crystal & symmetry & case & functional & remark & result & lab value \\
\hline
LiZrIrSn & F-43m & - & DFT (PBEsol) & - & elastic constant C44 104.6 GPa; Poisson's ratio (Hill average) 0.279; longitudinal speed of sound in a polycrystal 4.992 km/s; transverse speed of sound in a polycrystal 2.763 km/s; elastic Debye temperature 359.8 K & - \\
InScB$_2$Sb$_4$ & I$\bar{4}$2m & - & MACE-MPA-0 (machine-learned potential) & doubtful: it relaxed to a cell whose proportions differ from the given one's by over 8% & elastic constant C44 4.33 GPa; Poisson's ratio (Hill average) 0.395 & - \\
yttrium silver telluride (Y$_2$Ag$_2$Te) & P$\bar{6}$m2 & - & MACE-MPA-0 (machine-learned potential) & - & elastic constant C44 22.10 GPa; Poisson's ratio (Hill average) 0.329; longitudinal speed of sound in a polycrystal 3.724 km/s; transverse speed of sound in a polycrystal 1.882 km/s; elastic Debye temperature 209.5 K & - \\
silver titanium chloride (Ag$_2$TiCl$_6$) & R$\bar{3}$ & - & PET-MAD-S 1.6 (machine-learned potential) & - & elastic constant C44 8.11 GPa; Poisson's ratio (Hill average) 0.307; longitudinal speed of sound in a polycrystal 2.712 km/s; transverse speed of sound in a polycrystal 1.430 km/s; elastic Debye temperature 165.6 K & - \\
MgSc$_2$Au intermetallic & P4/mmm & - & MACE-MPA-0 (machine-learned potential) & - & elastic constant C44 41.24 GPa; Poisson's ratio (Hill average) 0.285; longitudinal speed of sound in a polycrystal 4.307 km/s; transverse speed of sound in a polycrystal 2.361 km/s; elastic Debye temperature 283.4 K & - \\
K2PtF4 & P4/mmm & - & PET-MAD-S 1.6 (machine-learned potential) & - & elastic constant C44 11.45 GPa; Poisson's ratio (Hill average) 0.287; longitudinal speed of sound in a polycrystal 3.044 km/s; transverse speed of sound in a polycrystal 1.664 km/s; elastic Debye temperature 210.1 K & - \\
LuAu2AgGa2 & P-3m1 & - & MACE-MPA-0 (machine-learned potential) & - & elastic constant C44 17.09 GPa; Poisson's ratio (Hill average) 0.372; longitudinal speed of sound in a polycrystal 3.143 km/s; transverse speed of sound in a polycrystal 1.418 km/s; elastic Debye temperature 179.0 K & - \\
calcium magnesium antimonide (CaMg$_2$Sb$_2$) & P$\bar{3}$m1 & at 8 GPa & PET-OMAD-S (machine-learned potential) & - & elastic constant C44 43.82 GPa; Poisson's ratio (Hill average) 0.292; longitudinal speed of sound in a polycrystal 5.108 km/s; transverse speed of sound in a polycrystal 2.768 km/s; elastic Debye temperature 319.2 K & CaMg2Sb2 (P-3m1) at ambient pressure: longitudinal speed of sound = 4.33 km/s (polycrystal), transverse speed of sound = 2.716 km/s (polycrystal) \\
GaAl$_3$P$_2$Sb$_2$ & R3m & - & DFT (PBEsol) & - & elastic constant C44 29.85 GPa; Poisson's ratio (Hill average) 0.279; Vickers hardness (empirical estimate) 5.034 GPa; longitudinal speed of sound in a polycrystal 5.303 km/s; transverse speed of sound in a polycrystal 2.939 km/s; elastic Debye temperature 335.4 K & - \\
Sc2Zr2Cd & I4/mmm & - & MACE-MPA-0 (machine-learned potential) & - & elastic constant C44 53.51 GPa; Poisson's ratio (Hill average) 0.285; longitudinal speed of sound in a polycrystal 4.495 km/s; transverse speed of sound in a polycrystal 2.466 km/s; elastic Debye temperature 287.8 K & - \\
Ta3NbW2 & P4/mmm & - & SevenNet-0 (machine-learned potential) & - & elastic constant C44 34.29 GPa; Poisson's ratio (Hill average) 0.425; longitudinal speed of sound in a polycrystal 4.253 km/s; transverse speed of sound in a polycrystal 1.535 km/s; elastic Debye temperature 200.4 K & - \\
Al6N5As & P31m & - & SevenNet-0+D3(BJ) (machine-learned potential) & - & elastic constant C44 59.25 GPa; Poisson's ratio (Hill average) 0.324; longitudinal speed of sound in a polycrystal 8.500 km/s; transverse speed of sound in a polycrystal 4.335 km/s; elastic Debye temperature 632.5 K & - \\